Simulation summary

ordered Sn₀.₅Ge₀.₂₅Si₀.₂₅N [Cm, no. 8]; PET-OMat-S (machine-learned potential); shear modulus (Hill average) 80.51 GPa; Young's modulus (Hill average) 194.4 GPa; highest zone-centre vibration of the computed cell 865.0 cm⁻¹
FePtNi₆ [Pmm2, no. 25]; PET-OMat-S (machine-learned potential); shear modulus (Hill average) 76.03 GPa; Young's modulus (Hill average) 201.3 GPa
B8 aluminum arsenide; GFN1-xTB (tight binding) (remark: doubtful: it relaxed to a cell whose proportions differ from the given one's by over 8%); shear modulus (Hill average) 28.14 GPa; Young's modulus (Hill average) 76.02 GPa; elastic constant C11 108.7 GPa; elastic constant C12 79.11 GPa; elastic constant C13 53.63 GPa; elastic constant C33 179.8 GPa [experimental value: AlAs (F-43m): shear modulus = 42.4 GPa, Young's modulus = 116 GPa]
B2 IrAl; LDA; shear modulus (Hill average) 101.4 GPa; Young's modulus (Hill average) 269.2 GPa; elastic constant C11 343.3 GPa; elastic constant C12 219.5 GPa; elastic constant C44 141.1 GPa; Poisson's ratio (Hill average) 0.328
Ga2AlN3 [P3m1]; MACE-MPA-0+D3(BJ) (machine-learned potential); shear modulus (Hill average) 102.1 GPa; Young's modulus (Hill average) 255.6 GPa; elastic constant C11 342.1 GPa; elastic constant C12 101.8 GPa; elastic constant C13 68.06 GPa; elastic constant C33 384.6 GPa
SnGeS2 [R-3m]; SevenNet-l3i5 (machine-learned potential); shear modulus (Hill average) 28.23 GPa; Young's modulus (Hill average) 73.04 GPa; elastic constant C11 93.61 GPa; elastic constant C12 34.78 GPa; elastic constant C13 47.84 GPa; elastic constant C33 82.66 GPa
HLuO2 [Pmn21]; PBE; shear modulus (Hill average) 62.87 GPa; Young's modulus (Hill average) 157.8 GPa; Poisson's ratio (Hill average) 0.255; longitudinal speed of sound in a polycrystal 4.970 km/s; transverse speed of sound in a polycrystal 2.851 km/s
K₂BaMgP₂O₈ [P3̄m1, no. 164]; SevenNet-0+D3(BJ) (machine-learned potential); shear modulus (Hill average) 44.91 GPa; Young's modulus (Hill average) 113.7 GPa; elastic constant C11 157.5 GPa; elastic constant C12 65.32 GPa; elastic constant C13 35.09 GPa; elastic constant C33 147.5 GPa
Ti₂NbCN₂ [P3m1, no. 156]; SevenNet-l3i5 (machine-learned potential); shear modulus (Hill average) 141.4 GPa; Young's modulus (Hill average) 364.5 GPa; elastic constant C11 461.8 GPa; elastic constant C12 202.4 GPa; elastic constant C13 197.2 GPa; elastic constant C33 467.0 GPa
ordered Sn₀.₅Si₀.₅O₂ [F4̄3m, no. 216]; SevenNet-l3i5 (machine-learned potential); shear modulus (Hill average) 21.03 GPa; Young's modulus (Hill average) 58.89 GPa; elastic constant C11 112.9 GPa; elastic constant C12 91.05 GPa; elastic constant C44 32.55 GPa; Poisson's ratio (Hill average) 0.400
BaLi₂S₂ [P3̄m1, no. 164]; PBEsol; shear modulus (Hill average) 27.01 GPa; Young's modulus (Hill average) 66.65 GPa; elastic constant C11 68.87 GPa; elastic constant C12 20.00 GPa; elastic constant C13 28.39 GPa
ZrNiSi4 [R-3m]; MACE-MPA-0 (machine-learned potential); shear modulus (Hill average) 61.81 GPa; Young's modulus (Hill average) 155.4 GPa; elastic constant C11 162.8 GPa; elastic constant C12 67.68 GPa; elastic constant C13 66.82 GPa; elastic constant C33 247.5 GPa
LaAg [Pm3̄m, no. 221]; PET-OMAD-S (machine-learned potential); shear modulus (Hill average) 8.74 GPa; Young's modulus (Hill average) 24.92 GPa; elastic constant C11 59.01 GPa; elastic constant C12 54.02 GPa; elastic constant C44 18.82 GPa; Poisson's ratio (Hill average) 0.425 [experimental value: C11 = 60.3 GPa (270 K, elastic constant measurement), C12 = 43.2 GPa (270 K, elastic constant measurement), C44 = 20.9 GPa (270 K, elastic constant measurement)]
HfTi₃C₃N [R3m, no. 160]; PET-OMat-S (machine-learned potential); shear modulus (Hill average) 168.7 GPa; Young's modulus (Hill average) 412.5 GPa; elastic constant C11 468.6 GPa; elastic constant C12 138.0 GPa; elastic constant C13 138.6 GPa; elastic constant C33 462.8 GPa
ordered Sc₀.₅Ga₀.₅BN₂ [P4̄2m, no. 111]; PET-OMat-S (machine-learned potential); shear modulus (Hill average) 48.56 GPa; Young's modulus (Hill average) 135.5 GPa; elastic constant C11 296.5 GPa; elastic constant C12 161.4 GPa; elastic constant C13 156.7 GPa; elastic constant C33 425.9 GPa
rocksalt potassium fluoride; LDA; shear modulus (Hill average) 21.38 GPa; Young's modulus (Hill average) 55.37 GPa; elastic constant C11 99.73 GPa; elastic constant C12 17.58 GPa; elastic constant C44 13.37 GPa; Poisson's ratio (Hill average) 0.295 [experimental value: shear modulus = 16 GPa, Young's modulus = 41 GPa, C11 = 64.9 GPa (single crystal, 300 K), C12 = 14.9 GPa (rock salt, single crystal), C44 = 12.32 GPa (cubic, single crystal, 295 K), Poisson's ratio = 0.274 (298 K)]